Simulation summary

Task: estimate the r2SCAN+D4 result for BaAl₂O₄ (Ama2).
Answer: atomic volume 14.7 A^3/atom
Experimentally, BaAl2O4 (P6322) has a volume of 14.88 Å³/atom (diffraction).